We ran BEEF-vdW on the (11-20) surface of HgZn3STe3 (space group P3m1) (6.4 Å film) and found that its E_vac − E_CBM is 4.0 eV.
When ScAlO3 perovskite (space group Pnma, orthorhombic) is calculated with HSE06, the cell volume per atom is 9 Å³/atom. As measured, it has a volume of 9.30 Å³/atom (293 K, diffraction).
We ran PBEsol on the MgPtO3 (11-20) surface (space group R3c, rhombohedral) (d_slab = 10.3 Å) and found that its ionization energy is 6.0 eV.
When Sn2Ge5C (space group Pm, monoclinic) is calculated with GFN1-xTB (tight binding), the cell volume per atom is 22 Å³/atom.